Calculated properties

| crystal | space group | system | theory | remark | result | experimental value |
|---|---|---|---|---|---|---|
| Pt<sub>5</sub>Co<sub>3</sub> | P4/mmm | - | BEEF-vdW | - | volume 14.3 Å³ per atom | - |
| rhombohedral bismuth ferrite | - | - | MACE-MPA-0+D3(BJ) (machine-learned potential) | - | volume 12.8 Å³ per atom | volume = 12.40 Å³/atom (10 K, diffraction) |
| Ni<sub>5</sub>CoFe<sub>2</sub> | Pmmm | - | EAM (force field) | - | volume 11.1 Å³ per atom | - |
| Sn<sub>2</sub>TiZr<sub>2</sub>Se<sub>10</sub> | P3m1 | - | revTPSS | doubtful: it includes the strain energy of another functional's geometry | formation energy -0.96 eV per atom | - |
| CoRu<sub>7</sub>W<sub>2</sub> | P3m1 | +6.75% shear deformation between [1-100] and [0001] | PET-OMat-S (machine-learned potential) | - | energy relative to the unstrained cell 22.96 meV/atom; shear stress 7.592 GPa | - |
| Na2CdZnF6 | Fm-3m | - | PBEsol | - | volume 14.5 Å³ per atom | - |
| Al<sub>2</sub>PdNi<sub>5</sub> | I4/mmm | - | PBEsol | - | computed band gap 0.00 eV | - |
| V<sub>2</sub>Zr<sub>2</sub>B<sub>3</sub> | C2/m | (010) in-plane biaxial strain of -1% | r2SCAN | - | lattice constant a 10.76 Å; lattice constant b 3.390 Å; lattice constant c 5.387 Å; density 5.559 g/cm³; mean distance to the nearest neighbour 2.170 Å; shortest distance from V to its first shell of neighbours 2.077 Å | - |
| Zn<sub>3</sub>Sr<sub>2</sub>Ge<sub>5</sub> | P-4m2 | - | BEEF-vdW | - | formation energy -0.24 eV per atom | - |
| VTaIn<sub>6</sub>O<sub>8</sub> | Pmm2 | - | PBEsol | - | volume 18.6 Å³ per atom | - |
| Ga<sub>2</sub>NiCo<sub>2</sub>CuFe<sub>2</sub> | P-4m2 | - | SevenNet-l3i5 (machine-learned potential) | - | bulk modulus 173 GPa | - |
| InCuCoSb | P2/m | uniaxial strain ε = -0.8% along [010] | r2SCAN | - | density of states within about 0.2 eV of the Fermi level 0.492 states/eV per atom; energy relative to the unstrained cell 0.518 meV/atom; uniaxial stress, positive in tension -1.022 GPa | - |
| Fe<sub>3</sub>Ta<sub>2</sub>Zr | P4/mmm | without spin polarization | WC | - | density of states within about 0.4 eV of the Fermi level 1.008 states/eV per atom | - |
| Mn<sub>4</sub>V<sub>3</sub>Si | Pmmm | - | MACE-MPA-0 (machine-learned potential) | - | shear modulus (Hill average) 108.3 GPa; Young's modulus (Hill average) 280.5 GPa; Poisson's ratio (Hill average) 0.295; longitudinal speed of sound in a polycrystal 7.249 km/s; transverse speed of sound in a polycrystal 3.910 km/s; elastic Debye temperature 571.8 K | - |
| Hf6Zn4InPb | I4/mmm | +2% biaxial strain in the (001) plane | r2SCAN | - | strain normal to the (001) plane -2.443 % | - |
| ordered WAl<sub>0.5</sub>In<sub>0.5</sub>S<sub>4</sub> | C2/m | C2/m ordered phase, 0% dissimilar pairs | r2SCAN | - | formation energy -0.66 eV per atom | - |